Compound  Symmetry  System  observed  Functional  Remark  Result
SnPt2S2Se4  P3m1  +2.4% [1-100] uniaxial strain  -  r2SCAN+D3(BJ)  -  average volume per atom 22 Å3/atom
rutile-type CrO2  -  -  -  DFT-LDA  not the ground state  electronic density of states near the Fermi level (within about 0.2 eV) 0.705 states/eV per atom; maximum local spin moment 1.696 μB
LaAlO3  P21/m  -  LaAlO3 (Pm-3m): volume 11.11 Å³/atom (diffraction)  HSE06 hybrid DFT  -  average volume per atom 14 Å3/atom
SnTe2  P63mc  -3% biaxial strain in the (0001) plane, other dimensions held  -  r2SCAN+rVV10  -  mean nearest-neighbor separation 2.931 angstrom; min. Sn–1NN distance 2.928 angstrom; longest Sn–neighbour distance in the first coordination sphere 2.938 angstrom